Simulation summary

[HSE] Cs2Ag2ZrTe4 (C222): mean atomic volume = 38.0 Å³ per atom; vs experiment: volume 35.74 Å³/atom (diffraction)
[r²SCAN] MgAu2O4 (I41/a): mean atomic volume = 11.8 Å³ per atom
[r2SCAN+rVV10] BaHgSe2 (Pnma): mean atomic volume = 30.4 Å³ per atom; vs experiment: BaHgSe2 (Pmc21): volume 30.76 Å³/atom (153 K, diffraction)
[r2SCAN+rVV10] ZnIn2SnSb4 (I-42m): mean atomic volume = 32.9 Å³ per atom
[r²SCAN] Li2Co3O6 (C2/m): mean atomic volume = 8.7 Å³ per atom
[GGA-PBEsol] BaPa2O6 (P4/mmm): mean atomic volume = 17.9 Å³ per atom
[r²SCAN] La2Ti2O3Se2 (I4/mmm): mean atomic volume = 17.6 Å³ per atom
[r²SCAN] Cs2CuCoS2Cl (Cccm): mean atomic volume = 25.6 Å³ per atom
[r2SCAN+rVV10] LuZnPSe (P63mc): mean atomic volume = 21.5 Å³ per atom
[r2SCAN+rVV10] MgBe2N2 (I4/mmm): mean atomic volume = 10.6 Å³ per atom; vs experiment: MgBe2N2 (P-3m1): volume 7.70 Å³/atom (diffraction)
[r²SCAN] CsClO4 (Pnma): mean atomic volume = 19.4 Å³ per atom; vs experiment: CsClO4 (F-43m): volume 21.01 Å³/atom (diffraction)
[r²SCAN] Ti3Mo2Si3 (P6_3/mcm): mean atomic volume = 15.0 Å³ per atom